Formula & Space group & Case & Method & Remark & Highest optical phonon frequency at Γ [1/cm] & experiment \\
\hline
MgSc$_{2}$Pd$_{3}$ & P4/mmm, #123 & - & HSE06 & without LO-TO splitting & 276 & - \\
MgHfF$_{6}$ & R$\bar{3}$, #148 & using the MgTiF$_{6}$ cell parameters & LDA & doubtful: it relaxed to a cell whose proportions differ from the given one's by over 8%; without LO-TO splitting & 663 & - \\
Ga$_{2}$BNP$_{2}$ & Cm, #8 & - & MACE-MPA-0 (machine-learned potential) & without LO-TO splitting & 586 & - \\
W3VCN & Imm2 & - & PBEsol & without LO-TO splitting & 758 & - \\
ZrCuAg2 & I4/mmm & - & r2SCAN & without LO-TO splitting & 204 & - \\
YRuAl2 & Cmcm & on the lattice of YCoAl2 & PET-OMat-S (machine-learned potential) & without LO-TO splitting & 357 & - \\
Pt$_{3}$Al & Fm$\bar{3}$m, #225 & using the Cu$_{3}$Al cell parameters & EAM (force field) & without LO-TO splitting & 293 & - \\
Cu6TaVS8 & P-4m2 & - & PBEsol & without LO-TO splitting & 454 & - \\
CaGe$_{2}$O$_{5}$ & P$\bar{1}$, #2 & +2% isotropic strain within the (100) plane & PBEsol & without LO-TO splitting & 806 & - \\
Na$_{2}$BiSbSe$_{4}$ & P2/m, #10 & - & PBEsol & without LO-TO splitting & 179 & - \\
AuSn & Pnma, #62 & - & HISS & without LO-TO splitting & 142 & - \\
BaAuSn & P$\bar{6}$m2, #187 & - & PBEsol & without LO-TO splitting & 136 & - \\
CaWO$_{4}$ (calcium tungstate) & P2/c, #13 & - & PBEsol & without LO-TO splitting & 888 & CaWO4 (I41/a): highest zone-centre phonon = 910 cm⁻¹ (spontaneous Raman) \\
CaNi$_{4}$SiP$_{2}$ & P4/mmm, #123 & - & PBEsol & without LO-TO splitting & 375 & - \\
Ba$_{3}$OSe$_{2}$ & P$\bar{3}$m1, #164 & - & r2SCAN & without LO-TO splitting & 266 & - \\
CdZn$_{2}$S$_{2}$Se & Imm2, #44 & - & PBEsol & without LO-TO splitting & 308 & - \\